Within DFT (PBE), LiNbO3-type manganese metastannate (pressure: 2.5 GPa) is found to have a highest spin moment of any atom of 4.802 μB.
FeCr3O6 (space group R3) ((0001) plane strained biaxially by -3%, remaining dimensions unchanged) was studied in DFT (PBE), where its highest spin moment of any atom equals 3.718 μB and its avg. in-plane stress (+ = tension) equals -14.67 GPa.
Within DFT (r2SCAN), Cr2S3 (space group R-3) (+2.4% uniaxial strain along [0001]) is found to have a highest spin moment of any atom of 2.465 μB. Experimentally, unstrained Cr2S3 (β, R-3) has an ordered moment of 1.36 μB (for Cr, 4.2 K, Cr II site).
Eu4Pd13Au9 (space group P-6m2) was studied in PBE+U, where its highest spin moment of any atom equals 6.720 μB.
InCr3N4 (space group Pm-3m) was studied in DFT-LDA (remark: not the ground state), where its highest spin moment of any atom equals 2.389 μB.
Within PBE+U, CoFe2Ag3O6 (space group C2/m) is found to have a highest spin moment of any atom of 4.270 μB.
Within DFT (r2SCAN), Ba2MnTcO6 (space group I4/mmm) is found to have a highest spin moment of any atom of 4.390 μB.
FeHgNa2F7 (space group Ima2) was studied in PBE+U, where its highest spin moment of any atom equals 4.420 μB.
BaFe2P2I2 (space group Immm) (+1% uniaxial strain along [100]) was studied in DFT-LDA, where its highest spin moment of any atom equals 1.155 μB.
AgNi4Er (space group F-43m) was studied in DFT (PBE), where its highest spin moment of any atom equals 2.650 μB.
Within PBE+U, MnNi3Rb2F12 (space group R-3m) is found to have a highest spin moment of any atom of 3.080 μB.
CoLi2Cl4 (space group Cmmm) was studied in DFT (PBEsol), where its highest spin moment of any atom equals 2.475 μB. As measured, it has an ordered moment of 2.1 μB (for Co, 1.5 K, zero-field neutron powder diffraction).
SrMnGa4O8 (space group Imm2) was studied in PBE+U, where its highest spin moment of any atom equals 4.660 μB.
FeCr3Si4 (space group R3) was studied in DFT (PBE) (remark: doubtful), where its highest spin moment of any atom equals 0.856 μB.
Within DFT (r2SCAN), Co2OF2 (space group I4/mmm) is found to have a highest spin moment of any atom of 2.620 μB.
Within DFT (PBE), perovskite calcium manganite (space group Pnma) (ferromagnetic order) is found to have a highest spin moment of any atom of 2.694 μB. As measured, CaMnO3 (perovskite, Pnma) has an ordered moment of 2.7 μB (for Mn, 97% of Mn as Mn4+).